Simulation summary

| Compound | Space group | System | Theory | Remark | Result | experimental value |
|---|---|---|---|---|---|---|
| K6Au4BrCl | I4/mmm | - | r2SCAN+SOC | - | conduction-band effective mass 0.31 mₑ | - |
| potassium strontium lead selenide (K2SrPb2Se4) | C2/m | - | GGA-PBEsol | doubtful | harmonic average of the effective mass of holes over crystal directions 0.859 mₑ | - |
| CdZn4Se4Te | R3m | at 1 GPa | r2SCANh+SOC | - | computed VBM–CBM gap 0.5 eV | - |
| KAcSnPbSe4 | I-4m2 | - | r²SCAN | doubtful: the cell and its end members may not have kept one structure | alloy formation enthalpy from the I4/mmm parent compounds KAcPb2Se4 and KAcSn2Se4 0.528 meV/atom | - |
| zirconium sulfide (Zr2S) | P63/mmc | - | GGA-PBEsol | - | electron-phonon resistivity at 300 K 48 uOhm cm | - |
| strontium beryllium arsenide (Sr2BeAs2) | Cmc21 | - | HSE06 | - | atomic volume 27 A^3/atom | - |
| PbGeO4 | Pnc2 | - | LDA | - | computed VBM–CBM gap 0.2 eV | - |
| silver vanadium germanide (AgVGe) | P4/nmm | - | optPBE-vdW | - | D(E) averaged from about 0.2 eV below to about 0.2 eV above EF 0.960 states/eV per atom | - |
| Ge3C | P3m1 | - | GFN1-xTB (tight binding) | without LO-TO splitting | highest Γ-point phonon frequency 673 cm^-1 | - |
| yttrium tungsten nitride (YWN3) | Pm | - | HSE06 | - | computed VBM–CBM gap 1.6 eV | - |
| H2GaCl5 | P1 | - | rVV10 | - | atomic volume 23 A^3/atom | - |
| Cu6AuAl intermetallic | P-6m2 | - | r2SCAN+D4 | - | formation energy -0.1 eV/atom | - |
| BaSbAs | P21/m | - | HISS | doubtful | D(E) averaged from about 0.2 eV below to about 0.2 eV above EF 0.231 states/eV per atom | - |
| Na2SICl3Br2 | Fmm2 | - | GGA-PBEsol | - | minimum optical phonon frequency ω_min at the Γ point (imaginary modes negative) -43.60 cm^-1; ε∞ (isotropic average) 4.792; long-wavelength index of refraction (isotropic average) 2.189 | - |
| ordered GaP0.2Sb0.8 | R3m | - | r²SCAN | - | formation energy -0.2 eV/atom | - |
| scandium gallium aluminum nitride (ScGa4AlN6) | P3m1 | - | GGA-PBEsol | - | conduction-band effective mass 0.23 mₑ | - |
| Be2Si2P3Bi | C2 | - | PET-OMat-S (machine-learned potential) | - | formation energy -0.1 eV/atom | - |
| potassium gold antimonide (K5AuSb2) | R-3m | - | HSE06 | - | computed VBM–CBM gap 1.4 eV | - |
| NiCuAl2 intermetallic | P-6m2 | - | HSE06 | - | Debye temperature from elastic constants 481.7 K | - |
| K2AcAlSe4 | P2/m | - | r²SCAN | without LO-TO splitting | highest Γ-point phonon frequency 246 cm^-1 | - |
| ordered AlAs0.75Sb0.25 | Pmm2 | (001) in-plane biaxial strain of -0.5% | r²SCAN | - | lattice constant a 4.082 Å; b-axis lattice constant 8.173 Å; c lattice constant 5.823 Å; crystallographic density Dx 3.885 g/cm³; ⟨dNN⟩ 2.483 Å; distance from aluminum to the closest atom in its first coordination shell 2.448 Å | - |
| 2H-WSe2 | P63/mmc | -1% uniaxial strain along [11-20] | HSEsol | - | computed VBM–CBM gap 1.4 eV | unstrained WSe2 (layered bulk crystal, P63/mmc): band gap = 1.32 eV (scanning tunnelling spectroscopy) |
| strontium rhodium silicide (SrRhSi6) | P4/mmm | - | MS-PBEl | - | formation energy -0.2 eV/atom | - |
| francium potassium bromide (FrKBr2) | R-3m | - | r²SCAN | - | atomic volume 43 A^3/atom | - |